According to vdW-DF, S2Sb2Se [R3m, rhombohedral] (remark: doubtful) has a hole effective mass (harmonic mean over directions) of 0.842 mₑ.
As measured, unstrained CrSi2 (P6222) has a smallest direct gap of 0.67 eV (optical absorption). At the DFT (r2SCAN) level, C40 CrSi2 (-0.5% uniaxial strain along [0001]) shows a calculated smallest direct gap of 0.775 eV.
At the HSEsol level, Cd3Hg3SSe5 [P3m1, trigonal] shows a calculated smallest direct gap of 0.450 eV.
According to rVV10, C20H19NO4 [P-1, triclinic] (remark: doubtful) has a hole effective mass (harmonic mean over directions) of 4.681 mₑ.
Experimentally, Sb2SnTe4 (R-3m) at ambient pressure has a volume of 31.94 Å³/atom (diffraction). At the rev-vdW-DF2 level, Sb2SnTe4 [R-3m, rhombohedral] (at 3 GPa) shows a V/N of 30.6 Å³ per atom.
At the DFT (PBEsol) level, FeGa3Rh2 [P4/mmm, tetragonal] shows a V/N of 12.8 Å³ per atom.
At the hybrid DFT (HSE06) level, NY5 [R-3m, rhombohedral] (-0.75% uniaxial strain along [1-100]) shows a calculated band-gap energy of 0.00 eV.
At the DFT (r2SCAN) level, Hf3O8Zr [R-3m, rhombohedral] (at 10 GPa) shows a V/N of 10.4 Å³ per atom.
Measurements on unstrained N12P6SZn4 (cubic, I-43m) find a = 8.227 Å and a density of 3.86 g/cm³ (X-ray density from lattice parameter). According to DFT (r2SCAN), N12P6SZn4 [I-43m, cubic] (-3% uniaxial strain along [111]) has an a of 8.129 angstrom, a mass density of 4.007 g cm⁻³, an average nearest-neighbour interatomic distance of 1.717 angstrom, a smallest first-neighbour distance of phosphorus of 1.616 angstrom, a first-shell P bond distance (max.) of 1.629 angstrom and an average strain perpendicular to the loading direction of 0.760 %.
According to DFT (PBEsol), Co5FePt6 [Immm, orthorhombic] has a V/N of 13.2 Å³ per atom.
According to r2SCAN+SOC, YNiO2 [P4/mmm] (on the lattice of LaNiO2) (remark: doubtful) has a maximum local spin moment of 0.893 μB.
According to PET-OMat-S (machine-learned potential), FeIr2Ga3 [P4/mmm] (remark: without LO-TO splitting) has a top zone-centre optical mode of 258 cm⁻¹.